DFT results

Within PBE, half-Heusler ScPtSb is found to have a computed VBM–CBM gap of 0.6 eV.

Within r2SCAN+D3(BJ), Zn2PH [P-6m2] is found to have a computed VBM–CBM gap of 0.0 eV.

Within PBE+U, Cu2ZnPbO4 [P-3m1, trigonal] is found to have a computed VBM–CBM gap of 0.0 eV.

Within revPBE, HfVN2 [Imm2, orthorhombic] (on the lattice of NbVN2) is found to have a computed VBM–CBM gap of 0.0 eV.

Within HSE06@PBE, In3AlO6 [R3, rhombohedral] (-1.2% biaxial strain in the (0001) plane) is found to have a computed VBM–CBM gap of 3.5 eV.

indium monoiodide [Cmcm, orthorhombic] (-0.8% uniaxial strain along [010]) was studied in rev-vdW-DF2, where its computed VBM–CBM gap equals 1.3 eV.

Within r2SCAN, a two-dimensional crystal of TaSnS4 (+1% biaxial strain in its plane) is found to have a computed VBM–CBM gap of 0.0 eV.

InGaNAs [Pmm2] was studied in HSEsol, where its computed VBM–CBM gap equals 0.0 eV.

V13Cu3 [P4/mmm, tetragonal] was studied in PBEsol, where its computed VBM–CBM gap equals 0.0 eV.

Zn4SnSiO8 [I-4, tetragonal] (-1.5% biaxial strain in the (110) plane, other dimensions held) was studied in PBEsol+D3(BJ), where its computed VBM–CBM gap equals 2.0 eV.

Within PBE0@PBE, boron nitride [P63/mmc, hexagonal] is found to have a computed VBM–CBM gap of 5.6 eV. As measured, it has a band gap of 6.4 eV (hexagonal, approximate).

LaBi3O8 [Cm, monoclinic] (+4.5% biaxial strain in the (100) plane) was studied in PBEsol, where its computed VBM–CBM gap equals 0.8 eV.

AuAlAsCl [R3m, rhombohedral] was studied in HSE06, where its computed VBM–CBM gap equals 1.8 eV.

GeSi3O8 [C2/m, monoclinic] was studied in PBEsol, where its computed VBM–CBM gap equals 3.9 eV.

MgZn5S3Se3 [P3m1, trigonal] was studied in HSE06@PBE, where its computed VBM–CBM gap equals 2.4 eV.

IrO2 [P42/mnm] (-2% uniaxial strain along [001]) was studied in LDA, where its computed VBM–CBM gap equals 0.0 eV. Experimentally, unstrained IrO2 (rutile, P42/mnm) has a band gap of 0 eV (metallic, no gap).

Within rSCAN, Bi2SbTe3 [P-3m1, trigonal] is found to have a computed VBM–CBM gap of 0.0 eV.

GeSSe [P3m1, trigonal] was studied in PW91, where its computed VBM–CBM gap equals 0.0 eV.

Within PBEsol, RuZr2N3 [P-3m1, trigonal] is found to have a computed VBM–CBM gap of 0.0 eV.

Zr2Br5Cl3 [P1, triclinic] (-1.2% biaxial strain in the (010) plane) was studied in PBE0@PBE, where its computed VBM–CBM gap equals 4.9 eV.

Within HSE06@PBE, alpha-cristobalite GeO2 [P41212] (-0.8% biaxial strain in the (110) plane) is found to have a computed VBM–CBM gap of 5.3 eV. When unstrained GeO2 (rutile, P42/mnm) is measured, the band gap is 4.68 eV.

Within PBEsol, Sc2InN3 [P-3m1] is found to have a computed VBM–CBM gap of 1.0 eV.

Within PW91, Co4Pt2TiNiAl8 [Imm2] (+3% biaxial strain in the (001) plane) is found to have a computed VBM–CBM gap of 0.0 eV.

MgZn3O4 [Pm, monoclinic] was studied in PBE0@PBE, where its computed VBM–CBM gap equals 3.9 eV. Experimentally, Mg0.25Zn0.75O (alloy, wurtzite, P63mc) has a band gap of 3.8 eV (film, 300 K, optical absorption).